DFT results

DFT (PBEsol) gives a Va_{S} (q = 0) center in S3 Sc4 Se1 in Pm-3m (32-site supercell) a near-Fermi-level density of states (DOS, window half-width ≈ 0.4 eV) of 0.540 states/eV per atom.

DFT (PBEsol) gives Ag5 Se1 in P-62m a ΔHf of 0.0 eV/atom.

r2SCAN meta-GGA predicts that the (11-20) Mg2 Pb2 S5 Sn1 surface in R-3m (film 5.9 angstroms in thickness) (remark: doubtful: it includes the strain energy of another functional's geometry) has a specific surface energy of 0.6 J/m².

HSEsol gives Sb1 Si1 Te3 in R-3 a computed E_gap of 0.7 eV. When it is measured, the band gap is 0.6 eV (powder, optical absorption edge).